Computed values

rev-vdW-DF2 gives Ca$_{2}$Sr$_{2}$As$_{2}$O (space group Cmm2) (+1% (100) biaxial strain) a hole mass (harmonic mean over directions) of 0.337 m_e.
rev-vdW-DF2 gives moschelite (HgI) (space group I4/mmm) (under uniaxial strain of -0.75% in the [100] direction) a volume of 36.0 Å³/atom. In experiments on unstrained HgI (I4/mmm), the volume is 34.92 Å³/atom (150 K, diffraction).
r²SCAN gives B$_{3}$Al$_{2}$Sb$_{5}$ (space group Imm2) a computed band gap of 0.25 eV.
WC predicts that GaBNP (space group P3m1) has a formation energy of -0.44 eV/atom.
PBE gives SiPb (space group I$\bar{4}$m2) (constrained to the SiSn lattice) a density of states within about 0.2 eV of the Fermi level of 0.422 states/eV per atom and a mean Fermi velocity of 12.57 10⁵ m/s.
rigid-ion Morse (force field) gives cubic TiSrO$_{3}$ (space group Pm$\bar{3}$m) (P = 12 GPa) a volume of 11.4 Å³/atom. Experimentally, TiSrO3 (Pm-3m) at ambient pressure has a volume of 11.91 Å³/atom (diffraction).
revTPSS predicts that CdHgTe2 (space group P-6m2) has a volume of 34.7 Å³/atom.
PBE0@PBE predicts that BaAl2ZrO6 (space group R32) has a computed band gap of 5.65 eV.
revTPSS predicts that Mn$_{2}$Se$_{3}$ (space group R$\bar{3}$c) (constrained to the Mn$_{2}$S$_{3}$ lattice) has a net magnetic moment of 0.00 μB/atom.
HSE06 gives In5AlN6 (space group Cm) a computed band gap of 1.20 eV.
PET-OMAD-S+D3(BJ) (machine-learned potential) predicts that a sheet of Sb2Te3 (-0.5% biaxial strain in its plane) has a lowest optical phonon at the zone centre (negative if imaginary) of 46.65 cm⁻¹.
PBEsol predicts that PbSb2O6-type CaSb$_{2}$O$_{6}$ has a mean electron effective mass of 0.39 m_e.
PBE predicts that VTaO$_{5}$ (space group P2$_{1}$/m) (-2% (100) biaxial strain) has a lattice constant a of 4.059 Å, a lattice constant b of 3.671 Å, a lattice constant c of 12.24 Å, a density of 5.678 g/cm³, a mean distance to the nearest neighbour of 1.780 Å and a shortest distance from V to its first shell of neighbours of 1.599 Å.
MACE-MPA-0 (machine-learned potential) predicts that FeYBC (space group P4mm) has an elastic constant C44 of 0.58 GPa.
PBE gives ordered Sn$_{0.5}$Ge$_{0.5}$O$_{2}$ (space group P2/c) (+2% equibiaxial strain in (001), other strain components zero) a mean electron effective mass of 0.15 m_e.
SevenNet-l3i5 (machine-learned potential) gives Ca3HgO4 (space group P4/mmm) (remark: without LO-TO splitting) a highest zone-center phonon frequency of 488 cm-1.
PBEsol gives Heusler Pd$_{2}$MnGe (space group Fm$\bar{3}$m) a density of 9.863 g/cm³, a mean distance to the nearest neighbour of 2.650 Å, a lattice constant a of 6.120 Å and a mean distance from the Pd site to its 8 nearest neighbours of 2.650 Å. In the lab, it shows a = 6.174 Å (L21, 298 K).
r²SCAN predicts that 51R-SiC (+1.5% (0001) biaxial strain) has a volume of 10.6 Å³/atom. As measured, unstrained SiC (51-layer polytype, R3m) has a volume of 10.34 Å³/atom (diffraction).
GW (G0W0@PBE) predicts that ordered LiCl$_{0.5}$I$_{0.5}$ (space group R$\bar{3}$m) has a computed smallest direct gap of 5.261 eV.
PET-MAD-S 1.6 (machine-learned potential) predicts that Pt4Pd (space group R-3m) (+1.6% biaxial strain in the (0001) plane) has an energy relative to the unstrained cell of 4.583 meV/atom and a mean in-plane stress, positive in tension of 2.988 GPa.
PBE gives AlGa$_{2}$Sb$_{3}$ (space group P3m1) a formation energy of -0.17 eV/atom.
rev-vdW-DF2 gives an ultrathin sheet of GeYSbSe$_{4}$ an electron affinity of 4.82 eV.
HSE03 predicts that GaP (space group P6$_{3}$mc) (constrained to the InP lattice) has a computed smallest direct gap of 0.369 eV. When unstrained GaP (zincblende, F-43m) is measured, the smallest direct gap is 2.78 eV (300 K).
PBE predicts that V$_{2}$TiHfO$_{8}$ (space group Cmm2) (under uniaxial strain of -2.4% in the [100] direction) has a longest distance from V to its first shell of neighbours of 2.184 Å and a mean transverse strain of 0.853 %.
PBE predicts that tetragonal ordered Ba0.5Ca0.5RuO3 (space group P4/mmm) (using the BaPbRu2O6 cell parameters) (remark: doubtful) has a density of states within about 0.2 eV of the Fermi level of 0.504 states/eV per atom.
PW91 predicts that Sn$_{4}$Cu$_{3}$Au (space group C2/m) has a density of states within about 0.2 eV of the Fermi level of 0.335 states/eV per atom.
PET-MAD-S 1.6 (machine-learned potential) predicts that Ge$_{3}$C (space group P$\bar{3}$m1) has a shear modulus (Hill average) of 56.70 GPa, a Young's modulus (Hill average) of 142.8 GPa, an elastic constant C11 of 173.0 GPa, an elastic constant C12 of 53.64 GPa, an elastic constant C13 of 51.58 GPa and an elastic constant C33 of 239.2 GPa.
PBE+D3(BJ) gives an ultrathin sheet of Bi$_{2}$Se$_{2}$Te (strained -0.75% along both in-plane axes) an electron affinity of 4.65 eV.
HSE06 gives ZrSSe (space group P3m1) a computed smallest direct gap of 2.072 eV.
SevenNet-l3i5 (machine-learned potential) gives cubic perovskite AlYO$_{3}$ a lowest optical phonon at the zone centre (negative if imaginary) of -87.79 cm⁻¹.
PET-OMat-S (machine-learned potential) predicts that Ru$_{3}$CrSi$_{4}$ (space group R3) has a bulk modulus of 192 GPa.
EAM (force field) predicts that Pt$_{2}$Co$_{3}$Fe$_{3}$ (space group Pmmm) (under uniaxial strain of +1.5% in the [100] direction) has a volume of 11.8 Å³/atom.